DFT results

[MEAM (force field)] Si5C (space group I-4m2, no. 119), +1.5% biaxial strain parallel to (001): cell volume per atom = 17.1 Å^3/atom
[r2SCAN-L] NiCoO2 (space group R-3m), +1.2% biaxial strain in the (0001) plane: calculated band gap E_g = 0.00 eV
[r2SCAN] Ru4Sr2Si3Ge (space group Amm2, no. 38): density = 6.582 g/cm3, avg. NN distance r_NN = 2.553 Å, unit cell dimension a = 6.026 Å, unit cell dimension b = 6.025 Å, c-axis length = 10.23 Å, average distance from Ge to its 4 nearest neighbors = 2.443 Å
[r2SCAN] Cu3Au-type Ir3Nb, ε_[110] = +3%, uniaxial: DOS near E_F (about ±0.2 eV) = 0.365 states/eV per atom, mean Fermi velocity ⟨v_F⟩ = 6.370 10⁵ m/s, E_strained − E_unstrained = 21.35 meV/atom, uniaxial stress (tension positive) = 14.70 GPa
[N12] Ga2Lu2P2SbAs (space group P2, no. 3): cell volume per atom = 22.3 Å^3/atom
[HSE06] VAu4 (space group I4/m) (remark: not the ground state): DOS near E_F (about ±0.2 eV) = 0.299 states/eV per atom, spin polarisation of the electronic states near the Fermi level = 18.56 %, largest on-site spin moment = 2.204 Bohr magnetons; vs experiment: ordered moment 1 μB (for V, pulsed-field magnetization)
[r2SCAN] La-In compound La3In2 (space group I4/mmm, no. 139): cell volume per atom = 32.0 Å^3/atom
[PBEsol] silver thioaluminate (AgAlS2) (space group P3m1, no. 156): ΔE relative to R-3m = 8.84 meV/atom
[r2SCAN] Pt-Cd compound Pt5Cd (space group C2/m, no. 12), using the Pt5Zn cell parameters: wavenumber of the lowest-lying optical phonon at the Brillouin zone centre (negative if imaginary) = 92.26 cm⁻¹
[PBEsol] V-Ru-Zn compound VRu2Zn (space group P4/mmm, no. 123): wavenumber of the lowest-lying optical phonon at the Brillouin zone centre (negative if imaginary) = 35.48 cm⁻¹, phonon-limited in-plane resistivity ρ_ab at 300 K = 23.93 micro-ohm cm, phonon-limited electrical resistivity ρ_c at 300 K = 81.07 micro-ohm cm, λ_e-ph = 0.812, electron MFP at 300 K = 3.846 nm
[PBEsol+DMFT] TaNb2Se6H3 (space group Cm): long-time d-shell moment in the paramagnet (maximum over sites) = 0.001 Bohr magnetons, max. d-shell μ_inst = 1.664 Bohr magnetons
[r2SCAN] AlBPSb (space group P3m1, no. 156), +1% biaxial strain parallel to (0001): unit cell dimension a = 3.805 Å, c-axis length = 6.339 Å, density = 3.981 g/cm3, avg. NN distance r_NN = 2.173 Å, shortest bond length from B to its first coordination sphere = 2.000 Å, distance from B to its farthest first-shell neighbor = 2.000 Å
[PBEsol] Hf-W compound HfW3 (space group P4/mmm, no. 123): DOS near E_F (about ±0.2 eV) = 0.787 states/eV per atom, mean Fermi velocity ⟨v_F⟩ = 5.940 10⁵ m/s, Voigt–Reuss–Hill shear modulus = 79.80 GPa, Young's modulus E in the Hill approximation = 216.6 GPa, C11 = 350.9 GPa, C12 = 202.5 GPa
[r2SCAN] magnesium ruthenium arsenide (MgRuAs) (space group P-62m, no. 189): formation energy from the elements = -0.44 eV atom⁻¹
[PBEsol] Ti-Mo-Ir compound Ti3MoIr2 (space group Cmmm, no. 65), +0.5% biaxial strain parallel to (001): wavenumber of the lowest-lying optical phonon at the Brillouin zone centre (negative if imaginary) = 111.6 cm⁻¹
[HSE12s] NbVSe5 (space group C2) (remark: doubtful: the cell and its end members may not have kept one structure): mixing energy relative to Nb2Se5 and V2Se5 in the C2/c structure = 236.7 meV/atom
[LDA] scandium aluminum silicide (Sc3AlSi2) (space group Immm, no. 71): wavenumber of the lowest-lying optical phonon at the Brillouin zone centre (negative if imaginary) = 151.2 cm⁻¹
[r2SCAN] cesium sodium rhodium fluoride (Cs2NaRhF6) (space group Fm-3m, no. 225): ε(0) = 6.0
[PET-MAD-S 1.6 (machine-learned potential)] yttrium platinum phosphide (YPt3P) (space group P4mm, no. 99): C44 = 61.85 GPa, polycrystalline Poisson's ratio ν (Hill average) = 0.339, v_L (polycrystal) = 4.170 km s⁻¹, speed of sound (shear waves, polycrystal) = 2.059 km s⁻¹, θ_D from elastic constants = 265.2 K
[PBEsol] potassium yttrium sulfide (KYS2) (space group P6_3/mmc, no. 194) (remark: without LO-TO splitting): maximum zone-center phonon frequency (no LO-TO splitting) = 311 cm⁻¹
[HSE06] yttrium titanium niobium germanide (Y2TiNbGe2) (space group P-4m2, no. 115): formation energy from the elements = -0.80 eV atom⁻¹
[HSE06] Nb-Ir-Pt compound Nb2IrPt5 (space group I4/mmm, no. 139), ε_[100] = -1%, uniaxial (remark: without LO-TO splitting): maximum zone-center phonon frequency (no LO-TO splitting) = 179 cm⁻¹
[TASK] Co2GeS4 (space group I-42m, no. 121) (remark: doubtful): hole effective mass (harmonic mean over directions) = 1.320 m₀
[r2SCAN] Hg4SeTe3 (space group P3m1, no. 156): calculated band gap E_g = 0.00 eV